Computed values

formula  space group  system  theory  theoretical lowest direct band-gap energy E_dir [eV]  measured
Pb8S3Se5  Pmm2  -  r²SCAN  0.624  -
ZrSn₂PtSe₈  C2/m  -  HSEsol  0.690  -
2H-WSSe  P63mc  +2% biaxial strain in the (0001) plane, other dimensions held  PBE+D3(BJ)  1.481  WSSe (alloy, P63/mmc): optical gap = 1.77 eV (1 layer, micro-photoluminescence peak)
ZnS  P6₄22  -  GW (G0W0 from PBE)  2.800  ZnS (zincblende, F-43m): band gap = 3.8 eV (direct)
Li2BiNbO6  R-3  -0.5% biaxial strain in the (0001) plane  HSE06@PBE  2.990  -
CaCdZnTe₃  P3m1  -  GLLB-SC  1.531  -
Sc2InN3  I4/mmm  -2.25% uniaxial strain along [001], other dimensions held  rSCAN  0.970  -
LiNbO₃  P2₁/c  -0.75% strain applied along the [100] axis  r²SCAN+rVV10  3.884  unstrained LiNbO3 (R3c): smallest direct gap = 4.12 eV (optical absorption)